- lanthanum yttrium aluminum oxide LaYAl$_{2}$O$_{6}$ (No. 123): r²SCAN+D3(BJ)-ATM energy of mixing from LaAlO3 and YAlO3 in the Pm-3m structure 5.759 meV/atom
- BaGeO$_{6}$SrZr (No. 216), neutral $\mathrm{V_{Sr}}$, 40-atom cell, from the pure elements: DFT (LDA) (remark: doubtful: it includes the strain energy of another functional's geometry) formation energy 9.06 eV
- Mg-W compound MgW, (100)-oriented film, about 12 Å thick, with Zn for the outermost Mg: DFT (PBE) density of states within about 0.2 eV of the Fermi level 0.701 states/eV per atom
- AgBr$_{2}$Cl$_{4}$Cs$_{2}$In (No. 139): MACE-MPA-0 (machine-learned potential) (remark: doubtful: the cell and its end members may not have kept one structure) energy of mixing from Cs2AgInBr6 and Cs2AgInCl6 in the Fm-3m structure 5.901 meV/atom
- CaCdC2O6 (R-3), B substituting for C, 1 in 8: SevenNet-0 (machine-learned potential) substitution energy -1.22 eV
- Ru(1 1 1) slab (No. 225), 17.6 Å film: DFT (r2SCAN) calculated band gap 0.00 eV [measured: bulk Ru (hexagonal, P63/mmc): band gap 0 eV (a metal, no gap)]
- Ga (No. 225): DFT (PBEsol) volume 18.1 Å³/atom [measured: Ga (Cmcm): volume 18.68 Å³/atom (257 K, diffraction)]
- magnesium platinum oxide Mg$_{2}$Pt$_{3}$O$_{8}$ (No. 166), (0001) facet, 14.5 Å film: DFT (PBE) electron affinity 5.28 eV
- ordered PbS$_{0.4}$Se$_{0.6}$(1 1 0) slab (No. 12), 12.3 Å film: DFT (PBE) mean distance to the nearest neighbour 2.848 Å, distance between the film's outermost nuclei 11.03 Å, shortest distance between two atoms 2.668 Å
- HfZrSn2Se8 (C2/m): DFT (PBE) formation energy -0.79 eV/atom
- ordered Cd$_{0.2}$Hg$_{0.2}$Zn$_{0.6}$S(11$\bar{2}$0) slab (No. 160), 3.9 Å film: DFT (PBEsol) mean distance to the nearest neighbour 2.282 Å, distance between the film's outermost nuclei 2.702 Å, shortest distance between two atoms 2.238 Å
- hafnium zirconium nitride HfZr$_{2}$N$_{3}$ (No. 164), (10$\bar{1}$0) facet, 8.3 Å film: DFT (PBEsol) mean distance to the nearest neighbour 2.140 Å, distance between the film's outermost nuclei 7.036 Å, shortest distance between two atoms 2.020 Å
- platinum nickel germanide PtNiGe$_{2}$ (No. 11), (0 1 0) facet, 7.2 Å film: DFT (PBEsol) surface energy 1.54 J/m2
- ordered In$_{0.5}$Ga$_{0.5}$As$_{0.75}$Sb$_{0.25}$ (No. 160), $\mathrm{Sn_{In}}$ (next to 4 As), 1 in 8: PET-OMat-S (machine-learned potential) substitution energy 0.46 eV
- ZnSiO3 (Cm), neutral Si vacancy (4-fold site), 30-atom cell: DFT (r2SCAN) net spin moment of the cell 4 μB, largest spin moment on one atom 0.611 μB
- MnFe2 (Fmmm): MEAM (force field) bulk modulus 162 GPa
- Pd-Ni compound PdNi (No. 166), (10$\bar{1}$0) facet, 5.4 Å film: MEAM (force field) surface energy 1.60 J/m2
- Al$_{5}$GaP$_{4}$Sb$_{2}$ (No. 1), neutral $\mathrm{V_{P}}$ (site 2 of 4), 24-atom cell: DFT (r2SCAN) mean outward shift of the defect site's first shell of neighbours 0.003 Å, largest shift of a host atom 0.596 Å
- tantalum niobium carbide Ta$_{2}$NbC$_{3}$ (No. 71), (0 1 0) facet, 6.7 Å film: DFT (r2SCAN) calculated band gap 0.00 eV
- alpha-Ti(0001) slab (No. 194), 11.3 Å film: DFT (LDA) mean distance to the nearest neighbour 2.712 Å, distance between the film's outermost nuclei 8.854 Å, shortest distance between two atoms 2.678 Å
- AlB$_{3}$P$_{4}$ (No. 115), neutral $\mathrm{V_{P}}$ (next to 2 B), 32-atom cell, from the pure elements: SevenNet-l3i5 (machine-learned potential) formation energy 2.80 eV
- Ti-Ta-Al compound TiTaAl$_{4}$ (No. 38): PET-OMAD-S (machine-learned potential) lowest optical phonon at the zone centre (negative if imaginary) 164.7 cm⁻¹
- NiAs-type BiPt(11$\bar{2}$0) slab, 6.5 Å film: DFT (PBE) (remark: doubtful: it includes the strain energy of another functional's geometry) surface energy 0.73 J/m2
- PtS (P42/mmc), (101) surface, 15.3 Å film: DFT (PBE) mean distance to the nearest neighbour 2.303 Å, distance between the film's outermost nuclei 13.58 Å, shortest distance between two atoms 2.245 Å